Simulation summary

| crystal | symmetry | system | method | remark | highest-frequency Γ mode without LO–TO splitting [cm⁻¹] | experiment |
|---|---|---|---|---|---|---|
| Al2InN4Sc | P-42m | - | PET-OMAD-S+D3(BJ) (machine-learned potential) | without LO-TO splitting | 672 | - |
| AlB2-type ScB2 | P6/mmm | +2% uniaxial strain along [11-20], other dimensions held | SevenNet-l3i5 (machine-learned potential) | without LO-TO splitting | 579 | - |
| RbBF4 | Cmcm | - | PBEsol | without LO-TO splitting | 1067 | - |
| 2H-GeSi | - | +1% uniaxial strain along [1-100] | PBE | without LO-TO splitting | 395 | Si0.5Ge0.5 (diamond-type random alloy, Fd-3m): highest zone-centre phonon = 490 cm⁻¹ (film, 300 K, Raman scattering) |
| In3GaSe2S2 | P3m1 | -2% biaxial strain in the (0001) plane | PBE+D3(BJ) | without LO-TO splitting | 297 | - |
| In2SbAs | P-4m2 | - | PBEsol+D3 | without LO-TO splitting | 204 | - |
| hcp Cu | P6_3/mmc | - | GFN1-xTB (tight binding) | without LO-TO splitting | 148 | - |
| FK | Fm-3m | +2% uniaxial strain along [001], other dimensions held | PBEsol | without LO-TO splitting | 184 | unstrained FK (Fm-3m): highest zone-centre phonon = 185.8 cm⁻¹ |
| Hf | P6/mmm | - | PET-OMat-S (machine-learned potential) | without LO-TO splitting | 105 | - |
| Mg2MnO6V | P4/mmm | - | PET-OMat-S (machine-learned potential) | without LO-TO splitting | 755 | - |
| BRu2Sb | P2_1 | - | SevenNet-l3i5 (machine-learned potential) | without LO-TO splitting | 557 | - |
| GeSiSn2 | P-4m2 | +0.5% biaxial strain in the (001) plane | MACE-MPA-0 (machine-learned potential) | without LO-TO splitting | 293 | - |